Calculated properties

With MACE-MPA-0+D3(BJ) (machine-learned potential), we obtain for monoclinic Ga2Al2GeO8(001) in C2/m (slab thickness = 15.2 Å) a surface energy σ of 1.51 J m⁻².
Experiment gives Mo5Si3 (P63/mcm) a = 7.27, c = 4.992 Å (D8_8). Calculations on hexagonal pentamolybdenum trisilicide in P6_3/mcm with PBE yield a unit cell dimension a of 7.298 Å and a c lattice constant of 5.072 Å.
Calculations on orthorhombic Mg3Al2S6 in Pnnm with PBE0 yield a theoretical band gap Eg of 5.29 eV.
Calculations on Bi replacing Si in trigonal vanadium disilicide in P3_112 (1 in every 18 substituted) with MACE-MPA-0 (machine-learned potential) yield an energy of substitution of 3.81 eV.
With PBEsol, we obtain for rhombohedral GaAlPSb(11-20) in R3m (slab thickness = 4.1 Å) (remark: doubtful: it includes the strain energy of another functional's geometry) a surface energy σ of 0.54 J m⁻².
With PBEsol, we obtain for the (11-20) surface of In2NP in P3m1 (3.8 Å film) a VBM depth below vacuum of 5.39 eV.
Calculations on monoclinic ScIn2AlN4(010) in Cm (slab thickness = 8.5 Å) with r2SCAN yield a surface energy σ of 1.60 J m⁻².
In the lab, TiCo (Pm-3m) shows a formation enthalpy of -82.6 kJ/mol (298 K, direct synthesis calorimetry). Calculations on B2 TiCo with PBEsol (remark: doubtful: it includes the strain energy of another functional's geometry) yield a formation energy from the elements of -0.36 eV/atom.
With PBE, we obtain for trigonal AlB2P2As in P3m1 a lowest q = 0 optical phonon frequency ν_opt (minus sign if imaginary) of 109.4 cm^-1 and a mean electronic dielectric constant ε∞ of 9.966.
Calculations on Zr replacing Nb in rhombohedral HfNbW2C3 in R3m (1 in every 4 substituted) with r2SCAN yield an electronic DOS in a window of about ±0.4 eV centered on the Fermi energy of 0.247 states/eV per atom.
With r2SCAN, we obtain for orthorhombic NiPtGeSi(100) in Pmn2_1 (slab thickness = 5.3 Å) (remark: doubtful: it includes the strain energy of another functional's geometry) a surface energy σ of 1.59 J m⁻².
With r2SCAN, we obtain for the (11-20) surface of SiC2 in P-3m1 (4.4 Å film) a theoretical band gap Eg of 0.30 eV.
Calculations on a two-dimensional crystal of rhombohedral Cd2I3Cl in R-3m (1-layer slab) with r²SCAN+D3(BJ) yield a VBM depth below vacuum of 6.63 eV.
With PBE, we obtain for orthorhombic CsRbAu2Se2(010) in Amm2 (slab thickness = 14.3 Å) a VBM depth below vacuum of 4.10 eV.
Calculations on the (100) surface of monoclinic AlNbO4 in C2/m (11.6 Å film) with HSE06@PBE yield an electron affinity of 3.56 eV.
With PW91, we obtain for a neutral Ti-site vacancy in beta′-Ni2TiAl (32-atom cell, μi = μi(pure element)) (remark: doubtful: it includes the strain energy of another functional's geometry) a formation energy of 2.48 eV.
Calculations on trigonal Zn2SSe in P3m1 with PBEsol yield a unit cell dimension a of 3.880 Å, a c lattice constant of 6.379 Å, a density of 4.826 g/cc, a mean nearest-neighbour (NN) spacing of 2.352 Å and a minimum interatomic distance of 2.321 Å.
With r2SCAN, we obtain for a neutral Cr-site vacancy in trigonal K3NaCr2O8 (supercell of 28 atoms) a total spin moment per cell of 6 μ_B and a maximum local spin moment of 1.422 μ_B.
Calculations on a neutral Mg vacancy in Mg2PtSi in P63/mmc (32-atom cell) with SCAN yield an electronic DOS in a window of about ±0.4 eV centered on the Fermi energy of 0.188 states/eV per atom.
Calculations on a neutral Sn vacancy (4-fold site) in spinel Sn3N4 in Fd-3m (28-atom cell) with mBJ yield a total spin moment per cell of 4 μ_B and a maximum local spin moment of 0.621 μ_B.
Measurements on bulk ZnSe (F-43m) find a band gap of 2.6 eV (300 K). Calculations on the (110) surface of zinc-blende ZnSe in F-43m (8.0 Å film) with HSE06@PBE yield a theoretical band gap Eg of 2.87 eV.
Calculations on Y replacing Hf in tetragonal HfPd2 in I4/mmm (20% Y-doped, under +2.4% (001) epitaxial strain) with r2SCAN yield an electronic DOS in a window of about ±0.4 eV centered on the Fermi energy of 0.560 states/eV per atom.
With HSEsol, we obtain for the (11-20) surface of PbSnSe2 in R-3m (4.3 Å film) an electron affinity of 3.35 eV.
Calculations on CsCl-type MnRh(110) (slab thickness = 8.5 Å) with PBEsol yield a surface energy σ of 2.26 J m⁻².
With r2SCAN, we obtain for Ag substituting for Ru (site 3 of 3) in Ru5Pt in P-6m2 (under +1.5% of biaxial strain in the (0001) plane, 1 in 20) an electronic DOS in a window of about ±0.4 eV centered on the Fermi energy of 1.022 states/eV per atom.
Calculations on a neutral Al antisite on the Sc site (site 2 of 2) in monoclinic Sc3AlN4 in C2/m (32-atom cell, μi = μi(pure element)) with r²SCAN+D3(BJ) (remark: doubtful: it includes the strain energy of another functional's geometry) yield a formation energy of 2.22 eV.
With PBEsol, we obtain for Cd replacing Ga (site 2 of 3) in trigonal In2Ga3AlN6 in P3m1 (8.33% Cd doping) a theoretical max. energy gap near EF of 0.718 eV and a theoretical energy gap between occupied and unoccupied states of 0.000 eV.
Measurements on bulk SiP (Cmc21) find a band gap of 1.71 eV. With PBE+D3, we obtain for a sheet of orthorhombic SiP in Cmc21 (1 layer) a theoretical band gap Eg of 1.97 eV.
Calculations on rhombohedral ZnFe7 in R-3m (small pair separation) with AM05 yield an electronic DOS in a window of about ±0.4 eV centered on the Fermi energy of 0.959 states/eV per atom, a spin polarization near the Fermi level of -16.72 %, a total spin moment per cell of 33.35 μ_B and a maximum local spin moment of 2.418 μ_B.
With LDA, we obtain for a neutral Se antisite on the S site (site 4 of 4) in monoclinic In8TeSeS6 in Cm (32-atom cell, μi = μi(pure element)) (remark: doubtful: it includes the strain energy of another functional's geometry) a formation energy of 0.21 eV.
Calculations on a (110) film of CrCo (about 9 Å thick ({100} on the underlying cubic axes), with Nb for the outermost Cr) with PBE (remark: doubtful) yield an E_vac − EF of 3.78 eV.
Calculations on La replacing Th in tetragonal ThAu2Al2 in P4/nmm (25% La doping) with r2SCAN (remark: doubtful) yield an electronic DOS in a window of about ±0.4 eV centered on the Fermi energy of 0.393 states/eV per atom.